Computed values

[WC] L10 NiCu in P4/mmm (remark: doubtful): density of states within about 0.2 eV of the Fermi level = 1.123 states/eV per atom
[PW91] NiPtTi2Si4 in Pm, no. 6, (010) in-plane biaxial strain of +1%: density of states within about 0.2 eV of the Fermi level = 0.602 states/eV per atom
[DFT (r2SCAN)] Pb5C4Ge in R3m, no. 160, 2 GPa: density of states within about 0.2 eV of the Fermi level = 0.180 states/eV per atom
[r2SCAN+rVV10] WSnS2Se2 in P2/m, no. 10, 2 GPa: density of states within about 0.2 eV of the Fermi level = 0.353 states/eV per atom
[PBE+D3(BJ)] Sb3GaAs4 in R3m, no. 160, lattice parameters set to In3GaAs4 values: density of states within about 0.2 eV of the Fermi level = 0.430 states/eV per atom
[DFT-PBE] TiHfSi2 in Cmmm, no. 65: density of states within about 0.2 eV of the Fermi level = 0.528 states/eV per atom
[DFT-PBEsol] FeNi in R-3m: density of states within about 0.2 eV of the Fermi level = 0.914 states/eV per atom, mean Fermi velocity = 3.457 10⁵ m/s, spin polarisation near the Fermi level = -45.16 %, largest spin moment on one atom = 2.382 μB; vs measured: FeNi (alloy, Fm-3m): ordered moment 2.6 μB (for Fe, neutron diffuse scattering)
[WC] Ni2RuGe6 in P-3m1, no. 164 (remark: doubtful): density of states within about 0.2 eV of the Fermi level = 0.411 states/eV per atom
[DFT-PBEsol] VCa3CAs2 in P-6m2, no. 187: density of states within about 0.2 eV of the Fermi level = 0.582 states/eV per atom, spin polarisation near the Fermi level = 22.22 %, largest spin moment on one atom = 1.875 μB
[RPBE] ZrSiCSn, nanosheet: density of states within about 0.2 eV of the Fermi level = 0.984 states/eV per atom
[DFT (r2SCAN)] GeSn2 in P-3m1: density of states within about 0.2 eV of the Fermi level = 0.079 states/eV per atom
[DFT-PBEsol] RuPdPt2Ge4 in Pm: density of states within about 0.2 eV of the Fermi level = 0.251 states/eV per atom
[DFT-PBE] MoW2GeSi5 in Cm, no. 8, uniaxially strained by -1.5% along [001]: density of states within about 0.2 eV of the Fermi level = 0.119 states/eV per atom, energy relative to the unstrained cell = 3.499 meV/atom, uniaxial stress, positive in tension = -5.362 GPa
[DFT-PBEsol] rutile ruthenium dioxide: density of states within about 0.2 eV of the Fermi level = 0.563 states/eV per atom
[DFT (r2SCAN)] NiAs-type niobium monosulfide: density of states within about 0.2 eV of the Fermi level = 1.044 states/eV per atom, mean Fermi velocity = 3.220 10⁵ m/s, energy relative to the P-6m2 structure = 352.7 meV/atom
[DFT-PBEsol] sodium chromite (NaCrO2) in R-3m, no. 166 (remark: doubtful): density of states within about 0.2 eV of the Fermi level = 0.151 states/eV per atom, spin polarisation near the Fermi level = 78.13 %
[DFT-PBE] MnTiPb2O6 in P4/mmm, no. 123, (001)-plane biaxial strain: +2%, cell clamped out of plane (remark: doubtful): density of states within about 0.2 eV of the Fermi level = 0.194 states/eV per atom, spin polarisation near the Fermi level = 88.92 %
[DFT-PBE] rutile niobium dioxide in P42/mnm, no. 136: density of states within about 0.2 eV of the Fermi level = 0.522 states/eV per atom
[SCAN] niobium diselenide (NbSe2), nanosheet, isotropic in-plane strain of +3.6%: density of states within about 0.2 eV of the Fermi level = 0.999 states/eV per atom, energy relative to the unstrained cell = 33.55 meV/atom, mean in-plane stress, positive in tension = 4.013 N/m
[DFT (r2SCAN)] A15 V3Pt in Pm-3n: density of states within about 0.2 eV of the Fermi level = 1.265 states/eV per atom
[DFT-PBE] V2SbPSe6, sheet: density of states within about 0.2 eV of the Fermi level = 0.797 states/eV per atom, spin polarisation near the Fermi level = 99.58 %, largest spin moment on one atom = 1.796 μB
[DFT (r2SCAN)] rocksalt scandium monosulfide, (001)-plane biaxial strain: +2%, cell clamped out of plane: density of states within about 0.2 eV of the Fermi level = 0.550 states/eV per atom, mean Fermi velocity = 7.045 10⁵ m/s, energy relative to the unstrained cell = 11.17 meV/atom, mean in-plane stress, positive in tension = 4.972 GPa
[RPBE] Sn3AlBa4 in Pmm2, no. 25, (001) in-plane biaxial strain of +3.6%: density of states within about 0.2 eV of the Fermi level = 0.448 states/eV per atom, energy relative to the unstrained cell = 17.74 meV/atom, mean in-plane stress, positive in tension = 1.832 GPa
[DFT-PBE] dhcp cobalt: density of states within about 0.2 eV of the Fermi level = 0.913 states/eV per atom, mean Fermi velocity = 3.217 10⁵ m/s, spin polarisation near the Fermi level = -65.93 %, largest spin moment on one atom = 1.724 μB; vs measured: Co (phase not stated): ordered moment 1.71 μB (for Co, spin moment, 3d plus 4s, neutron diffraction)
[PBE+SOC] MoReS4, sheet, +1% uniaxial strain in its plane, at right angles to a shortest lattice vector: density of states within about 0.2 eV of the Fermi level = 0.557 states/eV per atom
[DFT-PBEsol] Fe2BiTiO6 in R3, no. 146, (0001) in-plane biaxial strain of +4.5%: density of states within about 0.2 eV of the Fermi level = 0.679 states/eV per atom, largest spin moment on one atom = 3.585 μB, mean in-plane stress, positive in tension = 10.83 GPa
[rev-vdW-DF2] BePbSTe in R3m, +2.4% uniaxial strain along [11-20], other dimensions held (remark: doubtful): density of states within about 0.2 eV of the Fermi level = 0.275 states/eV per atom
[rev-vdW-DF2] tin carbide (SnC) in Imm2, no. 44: density of states within about 0.2 eV of the Fermi level = 0.281 states/eV per atom
[DFT (LDA)] hcp Mg in P63/mmc, +1.5% uniaxial strain along [11-20]: density of states within about 0.2 eV of the Fermi level = 0.409 states/eV per atom, uniaxial stress, positive in tension = 0.132 GPa
[DFT-PBE] CrTaN2 in P3m1, no. 156, lattice parameters set to TaNbN2 values: density of states within about 0.2 eV of the Fermi level = 0.547 states/eV per atom, mean Fermi velocity = 3.022 10⁵ m/s, spin polarisation near the Fermi level = 5.09 %, largest spin moment on one atom = 2.159 μB
[PBE+D3] In2BiF in P4/nmm, -1.6% biaxial strain in the (001) plane: density of states within about 0.2 eV of the Fermi level = 0.254 states/eV per atom
[DFT (r2SCAN)] CrTiC2 in R-3m, no. 166, (11-20) in-plane biaxial strain of +0.8%: density of states within about 0.2 eV of the Fermi level = 0.438 states/eV per atom, mean Fermi velocity = 3.121 10⁵ m/s